RbCl3 (P2_12_12_1, no. 19) | r²SCAN+rVV10 | dn_avg/dP: 50.15 10⁻³ per GPa | largest stress-optical coefficient: 93 per TPa | maximum acousto-optical figure of merit n⁶p²/(ρv³) for longitudinal sound waves: 100.27 10⁻¹⁵ s³/kg | largest Brillouin scattering figure of merit n⁷p²/ρv: 1408.7 10⁻⁹ m² s/kg
Li3Ge (P6_3/mmc, no. 194) | r2SCAN | smallest principal value of ħω_p: 3.56 eV | α_sol (flat surface): 51 % | Q_LSP (−ε′/ε″) at 555 nm: 0.00 | reflectivity at 555 nm: 27 % | light transmittance τ_v of a layer of thickness 10 nm under daylight illumination: 60 % | polarization contrast in reflectance at 555 nm: 6 points
Be3WN4 (I-42m) | r2SCAN | maximum directional lattice thermal conductivity at 300 K from the Boltzmann transport equation with r2SCAN: 54.27 W/m·K | Λ at κ_cum/κ_L = 0.5 (r2SCAN phonon BTE, 300 K): 180.1 nm | κ_L (avg., isotopically pure, 300 K, r2SCAN-BTE): 55.49 W/m·K | four-phonon scattering rate of heat-carrying phonons normalized to their total rate at 300 K (Boltzmann equation, r2SCAN functional): 3 %
Ti3LuH8 (Pm-3m, no. 221) | anisotropic Eliashberg theory in PBEsol | superconducting transition temperature from anisotropic Eliashberg theory: 0.0 K
TiBrF3 (Cmc2_1, no. 36) | the Bethe-Salpeter equation (on r²SCAN's bands) | E_b^BSE (lowest singlet exciton): 2.427 eV | E(first bright exciton) − E(S_1): 1151 meV | energy of the first non-dark singlet exciton relative to the lowest singlet: 443 meV | total oscillator strength of the first bright excitonic transition: 0.16 per nm³ | first bright exciton's oscillator strength in its most strongly absorbed polarisation: 0.5 per nm³ | exciton singlet–triplet splitting: 293.5 meV
In2Nb2TiLi (P4mm, no. 99) | r2SCAN | volume: 18.7 Å³ per atom
RbCu3Br2Cl2 (C2) | r2SCAN | E_form: -0.87 eV per atom
Sn5Sb4Te3 (P3m1, no. 156) | r²SCAN+rVV10 | E_form: -0.11 eV per atom
MoNiN2 (R3m, no. 160) | r2SCAN | highest magnetic moment on any atom: 1.43 μB | μ_0M: 0.00 T | absolute value of the spin polarization at E_F: 0.0 % | energy advantage of parallel spin alignment over the best alternative arrangement: -74 meV per magnetic atom
Rb2Te2 (P-62m, no. 189) | HSE06 | calculated minimum direct energy gap: 1.73 eV
Na2BrCl5 (C2/m) | DD-r²SCANH with spin-orbit coupling | calculated electronic band gap: 4.35 eV
AgAuPb3Bi (C2) | r2SCAN | E_form: -0.01 eV per atom
NbTl3S4 (I-43m, no. 217) | r²SCAN+rVV10 | crystal density: 6.22 g/cm³ | E_compound − E_competing phases: -38 meV atom⁻¹ | energy of cohesion: 4.04 eV per atom
ZrBrCl (R3m) | HSE06 | calculated minimum direct energy gap: 2.00 eV
InSr4Ge3 (Pmm2, no. 25) | r2SCAN | crystal density: 4.62 g/cm³ | E_compound − E_competing phases: 3 meV atom⁻¹ | energy of cohesion: 3.34 eV per atom | total DOS at the Fermi energy: 0.23 per eV per atom
Cu3CsS2 (P-3m1, no. 164) | r²SCAN+rVV10 | volume: 26.2 Å³ per atom
Cd3Sr2O5 (R3m, no. 160) | HSE06 | volume: 16.9 Å³ per atom
RhAlO3 (P6_3/mmc, no. 194) | r2SCAN | ε_∞ (r2SCAN): 5.81
beta′-ZnAu | r2SCAN | volume: 15.6 Å³ per atom; vs experiment: volume 15.58 Å³/atom (diffraction)
CoIrBeB2 (P4/nmm) | r2SCAN | crystal density: 10.42 g/cm³ | E_compound − E_competing phases: 111 meV atom⁻¹ | energy of cohesion: 5.89 eV per atom | total DOS at the Fermi energy: 0.16 per eV per atom
CuBiO2 (R-3m, no. 166) | HSE06 | ε_∞: 5.34 | frequency of the lowest-lying optic mode at the zone centre: -50 cm^-1 | highest Γ-point phonon frequency including LO–TO splitting: 672 cm^-1
RaTe2O5 (P2_12_12_1, no. 19) | G0W0 with spin-orbit coupling | calculated electronic band gap: 5.15 eV
CaLi2NH (P3m1, no. 156) | r2SCAN | crystal density: 1.84 g/cm³ | E_compound − E_competing phases: 38 meV atom⁻¹ | energy of cohesion: 3.09 eV per atom
SnAl6Ga4 (Immm, no. 71), wavelength: 633, thickness: 10 | r²SCAN, from the optical spectrum | Drude plasma frequency: 9.16 eV